tetragonal NaCu2P2 [#139] by r²SCAN+rVV10 => density 4.78 g/cm3, energy relative to competing phases -53 meV/atom, crystal binding energy relative to isolated atoms 3.67 eV per atom, Fermi-level density of states 0.20 per eV per atom
hexagonal ordered InTe0.5Se0.5 [#186] by HSE06 => net magnetization 0.00 μB/atom
cubic Ca2IrH6 [#225] by PBEsol => V/N 10.2 Å³/atom
monoclinic ordered Hf0.5Zr0.5F4 [#5] by r²SCAN => ε∞ 2.75, min. optical phonon freq. 76 cm^-1, highest phonon frequency at Γ with the non-analytical term correction 601 cm^-1, total width Δω of the hyperbolic spectral ranges 242 cm^-1, lowest polar phonon frequency 172 cm^-1
tetragonal Ga4Al6Sn [#139] by r²SCAN => formation energy per atom 0.10 eV per atom
orthorhombic Rb2Te3 [#36] by r²SCAN => net magnetization 0.00 μB/atom
tetragonal Na2BaSb4O8 [#81] by r²SCAN => V/N 23.4 Å³/atom
hexagonal SrZn2 [#191] by PBEsol => logarithmic average phonon frequency ω_log 8.8 meV, London penetration depth λL in the clean limit 41 nm, clean-limit coherence length 662 nm, Fermi-surface variation of the superconducting energy gap Δ 49 %, product λ⟨ω²⟩ of EPC constant and mean square phonon frequency 69 meV²
CsCdF3 [P63/mmc] by r²SCAN => net magnetization 0.00 μB/atom
zinc-blende indium(III) phosphide by r²SCAN+rVV10 with independent particles and G0W0's gap, at long wavelengths => Δn(ω→0) in the IPA 0.000, static refractive index in the independent-particle approximation 3.01; vs experimental value: refractive index 3.327 (at 1000 nm)
AgC4N3 [P-1] by r²SCAN+D4 => lowest optical phonon frequency ω_opt(Γ) 23 cm^-1, highest phonon frequency at Γ with the non-analytical term correction 2286 cm^-1
tetragonal Zr3Ga [#82] by r²SCAN => energy relative to competing phases 40 meV/atom, Fermi-level density of states 0.97 per eV per atom
tetragonal HgBeF4 [#88], temperature: 300 by Boltzmann equation in r²SCAN => average lattice thermal conductivity at 300 K (r2SCAN) 2.39 W m-1 K-1, r2SCAN BTE phonon thermal conductivity κph in the direction of poorest heat conduction at 300 K 1.76 W m-1 K-1, anisotropy factor κ_lat(max)/κ_lat(min) at T = 300 K from the BTE with the r2SCAN meta-GGA 1.54, wave-like tunneling fraction of the lattice thermal conductivity at 300 K from the Boltzmann transport equation with r2SCAN 16 %
monoclinic MoO2(SeO3) [#11] by r²SCAN+rVV10 => highest Γ-point phonon frequency without LO–TO splitting 1021 cm^-1, frequency of the most intense Raman mode in the 700–1400 cm⁻¹ range 762 cm^-1, Raman efficiency of the most intense line between 700 and 1400 cm⁻¹ 1274.1 10⁻⁹ per cm and steradian, differential Raman cross-section per unit volume summed over all non-LO lines between 700 and 1400 cm⁻¹ 2850.0 10⁻⁹ per cm and steradian, area of the most intense Raman band in the 700–1400 cm⁻¹ range as a percentage of the full-spectrum area 29 %
rhombohedral Rb3Au3P2 [#166] by an optimally tuned hybrid with spin-orbit coupling => calculated VBM–CBM gap 1.92 eV
hexagonal YGaO3 [#185] by r²SCAN => calculated min. direct gap 3.68 eV
rhombohedral sodium fluoroberyllate [#148] by r²SCAN+rVV10 => lowest optical phonon frequency ω_opt(Γ) 51 cm^-1, highest phonon frequency at Γ with the non-analytical term correction 925 cm^-1
hexagonal HgTi2Si2N5 [#187] by r²SCAN+rVV10 => formation energy per atom -1.31 eV per atom
orthorhombic strontium tellurite [#40] by r²SCAN => ε∞ (r2SCAN) 4.01
rhombohedral TlAlO2 [#155] by r²SCAN => net magnetization 0.00 μB/atom
rock-salt cuprous iodide by HSE06 => calculated min. direct gap 3.11 eV; vs experimental value: CuI (F-43m): band gap 2.95 eV (298 K)
SnGe2O5 [P-1] by r²SCAN => net magnetization 0.00 μB/atom
monoclinic TiSnO4 [#13] by r²SCAN, of the electrons alone, at long wavelengths => refraction index 2.298, birefringence magnitude 0.087
tetragonal La4O5Br2 [#115] by r²SCAN => formation energy per atom -3.41 eV per atom